Within SevenNet-0 (machine-learned potential), Ga5NiLu [P4/mmm, No. 123] is found to have an elastic stiffness coefficient c44 of 18.37 GPa, a Poisson's ratio ν_H in the Hill approximation of 0.366, a polycrystalline P-wave velocity of 3.551 km s⁻¹, a transverse sound velocity v_t of the polycrystalline aggregate of 1.635 km s⁻¹ and a θ_D^el of 212.0 K. MoBaSe3 [Pm-3m, No. 221] was studied in DFT-r2SCAN, where its volume per atom equals 25.6 Å^3/atom. Pt3Pd3Cr2 [Fmmm, No. 69] was studied in DFT-PBEsol (remark: not the ground state), where its volume per atom equals 14.3 Å^3/atom. bcc Ar [Im-3m] was studied in HSE06+D3, where its crystallographic density D_x equals 1.487 g/cm^3, its average nearest-neighbor distance ⟨d_NN⟩ equals 3.870 Å, its unit-cell parameter a equals 4.469 Å and its average distance from the Ar site to its 8 nearest neighbors equals 3.870 Å. As measured, Ar (solid, Fm-3m) has a density of 1.65 g/cm³ (frozen solid). Within DFT-PBEsol, Cu3Pt2 [I4/mmm, No. 139] is found to have a volume per atom of 12.9 Å^3/atom. Within DFT-r2SCAN, SiO2 [P21/c, No. 14] ((001)-plane biaxial strain: -3%) (remark: doubtful) is found to have an average in-plane stress (tensile positive) of -1.527 GPa. Within DFT-HSE06, rock-salt TlCl [Fm-3m] (+1% biaxial strain in the (110) plane) is found to have a volume per atom of 34.8 Å^3/atom. In experiments on unstrained TlCl (Pm-3m), the volume is 29.68 Å³/atom (diffraction). CH7N7O4 [Pc, No. 7] ((001)-plane biaxial strain: +1.2%) was studied in HLE16, where its theoretical energy gap equals 2.45 eV.